compound; symmetry; case; functional; remark; calculated bandgap [eV]; expt.
MnSeTe; No. 156; free-standing 2D crystal, 1 monolayer; rVV10; -; 0.00; -
Re₂SSeTe₂; No. 2; free-standing 2D crystal, 3L; r²SCAN; -; 0.94; -
MgZrZn₂(110) surface; No. 123; slab thickness = 6.5 Å; r2SCAN+SOC; -; 0.00; -
Hg₃STe₂(010) surface; No. 36; slab thickness = 7.7 Å; LDA; -; 0.67; -
Ca2Ga3Al; -; (010) film, about 9 Å thick (on the ordered crystal's own axes), with In for the outermost Al; HSE06; -; 0.00; -
Ti₂CoPd; No. 65; -; HSE12; -; 0.00; -
CaPdIn₂(001) surface; No. 63; slab thickness = 11.6 Å; LDA (VWN); -; 0.00; -
V₇Ru₅(010) surface; No. 65; slab thickness = 6.3 Å; HISS; -; 0.00; -
Sc₆MnGa₅; No. 71; -; HSE06; -; 0.00; -
Pt₂Pd₄In(100) surface; No. 12; slab thickness = 8.6 Å; HSE06; -; 0.00; -
Sn₄S₇O; No. 146; -; HSE06; -; 0.00; -
Pb₃TeO₄I₂; No. 38; -; LDA; -; 1.62; -
indium tribromide; No. 12; free-standing 2D crystal, 3L; PBEsol+D3; -; 2.46; -
Ru₃RhAl₄; No. 123; -; HSE06; -; 0.00; -
ZrTiPd; No. 129; -; LDA; -; 0.00; -
monoclinic lead(II) selenate; -; -; HISS+SOC; -; 5.51; band gap 4.3 eV (powder, diffuse reflectance)
Zr₆CuAs₂; -; (101̄0)-oriented film, ≈13-Å-thick layer with the outermost Zr substituted by Hf, indices in the ordered crystal's lattice basis; HSE06; -; 0.00; -
Sr3Au2In7; C2/m; (100) surface, 15.0 Å film; r²SCAN; -; 0.00; -
MgY₂Sc(110) surface; No. 99; slab thickness = 12.4 Å; HSE06; -; 0.00; -
HfZr₂C₃(110) surface; No. 139; slab thickness = 9.3 Å; LDA; -; 0.00; -
MgY₂S₃; -; (100)-oriented film, ≈8-Å-thick layer, film plane {110} in the underlying cubic frame, outermost Y exchanged for La; HISS; -; 0.00; -
Nb₂Ru₃Al(110) surface; No. 123; slab thickness = 4.4 Å; r2SCAN+D3(BJ)+SOC; -; 0.00; -
CaPd₄Ge₂(001) surface; No. 136; slab thickness = 5.8 Å; r2SCAN-L; -; 0.00; -
Cu₄Ag₄Al; No. 8; -; HSE12; -; 0.00; -
Cd₂Pb₄Sn₆Te₁₀SeS; No. 1; -; GGA-PBEsol; -; 0.00; -
Y₅Sc₄Rh₄(101) surface; No. 87; slab thickness = 11.8 Å; HISS; -; 0.00; -
ThAu₂In(110) surface; No. 225; slab thickness = 12.5 Å; OFR2; -; 0.00; -
TiMoAl2; Imm2; (010) surface, 10.5 Å film; GGA-PBEsol; -; 0.00; -
Zr₃TiRh₄(110) surface; No. 123; slab thickness = 6.6 Å; HSE06; -; 0.00; -
RbLi2BiCl6; R-3; -; vdW-DF-cx; -; 3.77; -
RhAsTe(001) surface; No. 198; slab thickness = 12.3 Å; GGA-PBEsol; doubtful: the gap is so narrow that the bands may be crossed or inverted; 0.10; -
Y2Co2Zn; Immm; -; HISS; -; 0.00; -